crystal; space group; system; experiment; method; remark; result
monoclinic Y2CoSe2F4; Pm, #6; -; -; r2SCAN+rVV10; -; "largest local moment 2.25 Bohr magnetons; saturation magnetization 0.00 T; ferromagnetic stabilization energy relative to the lowest competing magnetic order -174 meV per magnetic atom"
orthorhombic Y2Fe2Al; Immm, #71; double counting: fixed, bands: r2scan, kelvin: 600; -; r2SCAN+DMFT at 600 K with a fixed double counting, paramagnetic; -; "charge gap of the paramagnetic DMFT solution 0.0 eV; largest long-lived local moment along one axis in paramagnetic DMFT 1.07 Bohr magnetons; maximum DMFT instantaneous local moment √⟨m_z²⟩ 2.04 Bohr magnetons"
orthorhombic Rb2PdSe2; Immm, #71; -; -; r2SCAN; -; electronic dielectric permittivity ε_el (r2SCAN meta-GGA) 5.71
orthorhombic MnNi2Bi; Pmmn, #59; -; -; r2SCAN+rVV10; -; atomic volume 17.2 Å3/atom
CsNaLiYBi2; Pbcm; -; -; r2SCAN; -; magnetization M 0.00 Bohr magnetons per atom
orthorhombic ScSbF6; Imm2, #44; -; -; r2SCAN+rVV10; -; magnetization M 0.00 Bohr magnetons per atom
tetragonal NdMn2Si2; I4/mmm, #139; -; ordered moment 2.83 μB (for Nd, 1.6 K, neutron diffraction), saturation moment per atom 1.03 μB (ThCr2Si2 type, powder, 4.2 K, at 20 kOe, Faraday method); r2SCAN; 4f moments left out; "largest local moment 3.42 Bohr magnetons; saturation magnetization 0.00 T; magnitude of the spin polarization at the Fermi level 0.00 %; ferromagnetic stabilization energy relative to the lowest competing magnetic order -82 meV per magnetic atom"
rhombohedral Fe3Co2; R-3m, #166; -; -; r2SCAN; -; B_0 194 GPa